{"formula": "Na₆S₅O", "sg": "#143", "case": "[11̄00] axis strained uniaxially by +2%", "xc": "PBEsol", "cell parameter a [Å]": 7.588, "lattice parameter c [Å]": 5.293, "crystallographic density Dx [g/cm3]": 2.006, "avg. NN distance rNN [Å]": 2.269, "minimum first-shell distance around O [Å]": 1.718, "first-shell O bond distance (max.) [Å]": 1.718}
{"formula": "ZrTi₃O₈", "sg": "#12", "case": "pressurized to 12 GPa", "xc": "LDA", "cell parameter a [Å]": 8.854, "lattice constant b [Å]": 5.955, "lattice parameter c [Å]": 4.610, "crystallographic density Dx [g/cm3]": 4.958, "avg. NN distance rNN [Å]": 1.923, "minimum first-shell distance around O [Å]": 1.901}
{"formula": "GeSiN2", "sg": "R3m", "case": "-2% biaxial strain in the (0001) plane", "xc": "PBE+D3(BJ)", "strain energy per atom [meV/atom]": 14.97, "direction-averaged in-plane stress σip (positive for tension) [GPa]": -9.319}
{"formula": "GaS", "sg": "#166", "case": "-2.4% isotropic strain within the (0001) plane", "xc": "r²SCAN+rVV10", "V/N [Å³/atom]": 20.9, "measured": "unstrained GaS (P63/mmc): volume = 21.57 Å³/atom (diffraction)"}
{"formula": "Hg₅S₄Se", "sg": "#8", "xc": "Stillinger-Weber (force field)", "remark": "without LO-TO splitting", "highest phonon wavenumber at q = 0 (without LO–TO splitting) [cm^-1]": 346}
{"formula": "CsCl-type RuSi", "sg": "#221", "case": "-2% isotropic strain within the (001) plane", "xc": "PET-OMat-S (machine-learned potential)", "wavenumber of the lowest-lying optical phonon at the Brillouin zone centre (negative if imaginary) [cm^-1]": 253.4}
{"formula": "δ′-LiAl3", "sg": "Pm-3m", "case": "+0.75% uniaxial strain along [111]", "xc": "CHGNet 0.3.0 (machine-learned potential)", "wavenumber of the lowest-lying optical phonon at the Brillouin zone centre (negative if imaginary) [cm^-1]": 148.3}
{"formula": "Cs2CdHgCl6", "sg": "Fm-3m", "xc": "PBE", "heat of formation [eV per atom]": -1.34}
{"formula": "Fe4RhCo3", "sg": "P4/mmm", "xc": "LDA", "total magnetic moment per atom [μB per atom]": 2.13}
{"formula": "gamma′-Fe₄C", "xc": "PBE", "bulk elastic modulus [GPa]": 221}
{"formula": "CdHgBr₄", "sg": "#115", "xc": "PBE+D3(BJ)", "V/N [Å³/atom]": 33.1}
{"formula": "Y₂CrCoO₆", "sg": "#187", "xc": "PBEsol", "total magnetic moment per atom [μB per atom]": 0.46}
{"formula": "Cd₃HgSTe₃", "sg": "#156", "xc": "PBE", "remark": "doubtful: it includes the strain energy of another functional's geometry", "heat of formation [eV per atom]": -0.48}
{"formula": "Pb₂HfTiO₆", "sg": "#38", "xc": "r2SCAN", "V/N [Å³/atom]": 13.5}
{"formula": "LuBiAl₂O₆", "sg": "#123", "xc": "PBEsol", "calculated bandgap [eV]": 2.35}
{"formula": "Zn₂SSe", "sg": "#156", "case": "[112̄0] axis strained uniaxially by +1.5%", "xc": "r2SCAN", "average Poisson strain [%]": -0.437}